compound; space group; case; experimental value; theory; remark; result
Ti2CSi; P21/m; -; -; AM05; doubtful: it includes the strain energy of another functional's geometry; enthalpy of formation -0.79 eV per atom
tetragonal Sr2CaMgF8; No. 139; -; -; PET-MAD-S 1.6 (machine-learned potential); -; mean atomic volume 13.9 A^3/atom
elemental silicon-III(110); -; film thickness: 14.1 Å, termination: H; -; HSE06; -; ionization energy 4.56 eV
cubic LiF (lithium fluoride); No. 225; (001) surface plane, thickness t = 13.7 Å; LiF (Fm-3m): electron affinity 1 eV (nanostructure, 15 nm nanocrystalline film on Si(001), not epitaxial, (e); HSE06+D3(BJ); -; conduction band minimum below the vacuum level 0.86 eV
BeCo; Pm-3m; (110) surface, 7.3 Å film; -; PBEsol; doubtful: it includes the strain energy of another functional's geometry; surface energy 3.46 J/m^2
monoclinic Fe2Ni3; No. 12; -; -; EAM (force field); -; mean atomic volume 10.6 A^3/atom
orthorhombic TiGeO4(010); No. 65; thickness t = 12.9 Å; -; r2SCAN+rVV10; -; calculated lowest direct bandgap 1.702 eV
wurtzite magnesium telluride(10-10); No. 186; thickness t = 12.0 Å; -; LDA; -; conduction band minimum below the vacuum level 3.87 eV
orthorhombic CaCdF4; No. 59; -; -; PBE; doubtful; direction-averaged hole mass mh (harmonic mean) 2.916 m₀
Zr3TaC4; Pm-3m; -; -; revTPSS; doubtful: it includes the strain energy of another functional's geometry; E_mix (ref. TaC and ZrC, both Fm-3m) -10.69 meV atom⁻¹
monoclinic PdNi5; No. 10; -; -; MEAM (force field); -; mean atomic volume 11.7 A^3/atom
rhombohedral InAlPAs(11-20); No. 160; thickness t = 6.1 Å; -; LDA; -; surface energy 0.88 J/m^2
CrFeB8; P2/m; (110) surface, 9.9 Å film; -; PBE; doubtful; "mean distance to the closest neighbouring atom 1.750 Å; slab thickness between the outermost nuclei 8.446 Å; minimum nearest-neighbour distance 1.633 Å"
TiNb2CN2; P-3m1; (10-10) surface, 10.7 Å film; -; PBE; -; workfunction 4.01 eV
rhombohedral Hf2Mo2C3; No. 160; neutral vacancy on the Hf sublattice (3-fold site), 28-atom supercell, referenced to the pure elements; -; PBE; doubtful: it includes the strain energy of another functional's geometry; formation energy 3.86 eV
trigonal MgZn3O4; No. 156; neutral vacancy on the Mg sublattice, 32-atom supercell at -2% (0001) epitaxial strain; -; PBEsol; doubtful: the moment doesn't fit the electron count, so bands are partly filled on this k-mesh; "total spin magnetic moment of the cell 1.697 μ_B; largest atomic spin magnetic moment 0.298 μ_B"
orthorhombic NiCuZn2(110); No. 47; thickness t = 6.3 Å; -; r2SCAN; -; density of electronic states g(E) within roughly 0.2 eV on either side of the Fermi level 0.430 states/eV per atom
W2TiSnS8; C2/m; -; -; PBEsol; doubtful: the cell and its end members may not have kept one structure; E_mix (ref. WSnS4 and WTiS4, both Imma) -10.07 meV atom⁻¹
KTaO3; R-3; -; KTaO3 (Pm-3m): volume 12.69 Å³/atom (298 K, diffraction); MACE-MPA-0+D3(BJ) (machine-learned potential); -; mean atomic volume 15.4 A^3/atom
orthorhombic Ag2S (disilver sulfide); No. 63; (100) surface plane, thickness t = 9.2 Å; -; PBE; -; surface energy 0.14 J/m^2
trigonal Sr2PH; No. 156; Ba substituting for Sr (6-fold site), 1 of 18 replaced; -; PBEsol; -; "unit cell dimension a 4.416 Å; c lattice constant 6.834 Å; average bond length at the dopant site (6 nearest neighbors) 3.073 Å; atomic volume change ΔΩ/Ω0 0.652 %"
AuSn; -; (10-10) thin film, about 8 Å thick, with copper in place of the outermost tin; -; PBEsol; doubtful; geometric thickness (center to center of the outermost atoms) 3.279 Å
CuCo4AlSe8; F-43m; As substituting for Se (next to 3 Co and 1 Cu), 12.5% As; -; PBE; doubtful; "total spin magnetic moment of the cell 0.320 μ_B; largest atomic spin magnetic moment 0.059 μ_B"
Ca3Au; Pnma; (010) surface, 4.9 Å film; -; r2SCAN; -; "mean distance to the closest neighbouring atom 2.973 Å; slab thickness between the outermost nuclei 3.542 Å; minimum nearest-neighbour distance 2.946 Å"
trigonal CdMg3S3Te; No. 156; neutral vacancy on the S sublattice (next to 3 Cd and 1 Mg), 32-atom simulation cell; -; r2SCAN; -; "avg. 1NN radial relaxation around the defect (+ outward, − inward) -0.117 Å; largest displacement magnitude among host-lattice atoms 0.859 Å"
monoclinic Ge2Si3(110); No. 12; film thickness: 7.7 Å, termination: H; -; PBE; -; conduction band minimum below the vacuum level 3.32 eV
bcc wolfram(110); -; thickness t = 11.2 Å; -; PW91; -; density of electronic states g(E) within roughly 0.2 eV on either side of the Fermi level 0.673 states/eV per atom
hcp Al; P63/mmc; (10-10) surface, 9.8 Å film; Al (Fm-3m): mean surface energy 0.98 J/m² (crystal-vapor); PBEsol; -; surface energy 0.96 J/m^2
CoAl2; I4/mmm; -; -; PBEsol; -; "density of electronic states g(E) within roughly 0.2 eV on either side of the Fermi level 0.467 states/eV per atom; mean Fermi velocity ⟨vF⟩ 3.341 10⁵ m/s; GH 71.75 GPa; VRH Young's modulus 186.0 GPa; single-crystal elastic constant C11 187.8 GPa; single-crystal elastic constant C12 156.0 GPa"
rock-salt lead monotelluride(110); No. 225; thickness t = 11.5 Å; PbTe (Fm-3m): electron affinity 4.6 eV; HSE06; -; conduction band minimum below the vacuum level 4.18 eV
zinc-blende ZnS; F-43m; neutral Zn vacancy, 32-atom cell, Zn-rich; -; PBE; -; formation energy 4.10 eV
orthorhombic CGeSi4; No. 44; -; -; PBEsol; doubtful; density of electronic states g(E) within roughly 0.2 eV on either side of the Fermi level 0.079 states/eV per atom